DFT results

tetragonal NaCa2Se in P4/nmm by r²SCAN -> shear modulus 15 GPa, elastic modulus 36 GPa
orthorhombic FeCoP in Pnma by r²SCAN -> ΔEf -0.43 eV/atom
orthorhombic Al2SnO5 in Pnna by r2SCAN+rVV10 -> magnetic moment 0.00 Bohr magnetons per atom
monoclinic CaMgGe2 in P21/m by r²SCAN -> ΔEf -0.44 eV/atom
Ag2InAs in F-43m by r2SCAN+rVV10 -> cell volume per atom 19.5 Å^3/atom
orthorhombic Mg2CoB2 in Pbam by r²SCAN -> largest atom-resolved magnetic moment 1.17 μ_B, saturation magnetisation μ_0M_s 0.00 T, magnitude of the spin polarisation of the Fermi-level density of states 0.00 %, energy of the lowest non-ferromagnetic order relative to the ferromagnetic state -4.7 meV per magnetic atom
orthorhombic Ir2OS3 in Pbca by r2SCAN+rVV10 -> cell volume per atom 14.8 Å^3/atom
monoclinic Ti2CrSn4 in C2/c by r²SCAN -> magnetic moment 0.00 Bohr magnetons per atom
tetragonal In3C2 in P4/mmm by r²SCAN -> ΔEf 0.28 eV/atom
tetragonal TaMoN in P4/nmm by r²SCAN -> cell volume per atom 12.3 Å^3/atom; vs experiment: volume 12.34 Å³/atom (diffraction)
cubic TaIr12In3B2 in Pn-3m by r²SCAN -> shear modulus 133 GPa, elastic modulus 344 GPa
rhombohedral InCrMo2O6 in R3 by derived from the RPA on the spins' coupling (on r2SCAN+U's orbitals) -> EFM − E_AFM for the lowest antiparallel configuration (RPA) 182 meV per magnetic atom
cubic Cu3In2Ga3P2S6 in I-43m, light: 638, lifetime: 1, gap: HSE06, bands: semilocal by HSE06, with r2SCAN's spin-orbit correction -> calculated bandgap of the PV cell absorber 1.84 eV
CaCu5-type GdFe5 by r²SCAN -> mass per unit volume 7.98 g cm⁻³, decomposition energy (negative if stable) 4 meV per atom, cohesive energy per atom 4.55 eV/atom, total density of states (TDOS) at EF 0.72 per eV per atom
monoclinic Ti5ReO12 in P2/c by r2SCAN+U -> mass per unit volume 4.89 g cm⁻³, decomposition energy (negative if stable) 63 meV per atom
trigonal Ac2O2Se in P-3m1 by r2SCAN+rVV10 -> bulk modulus 92 GPa